hexagonal SrRhP in P63/mmc, hexagonal was studied in r²SCAN+rVV10, where its enthalpy of formation equals -1.03 eV per atom.

tetragonal K2CrI4F in P4/mmm, tetragonal was studied in r²SCAN+U, where its computed lowest direct bandgap equals 1.25 eV.

tetragonal Y5Pt3Hg2Pb5 in I-4m2, tetragonal was studied in r2SCAN, where its enthalpy of formation equals -0.83 eV per atom.

Within PBE, hexagonal BaTa2O6 in P63/mcm, hexagonal is found to have a computed band-gap energy of 4.28 eV. Measurements on BaTa2O6 (orthorhombic) find a band gap of 4.1 eV.

Within r2SCAN, a MoSi2-type Au2Al(1 1 0) slab is found to have a specific surface energy of 0.77 J m⁻².

orthorhombic TiFeH2 in Cmmm, orthorhombic was studied in PBE, where its average volume per atom equals 7.6 Å³ per atom. In the lab, TiFeH2 (P2/m) shows a volume of 7.78 Å³/atom (diffraction).

Within HSE06, cubic Li3PS4 in P-43m, cubic is found to have a computed band-gap energy of 4.16 eV.

rhombohedral CoMnS2 in R3m, rhombohedral was studied in r²SCAN+rVV10, where its enthalpy of formation equals -0.67 eV per atom.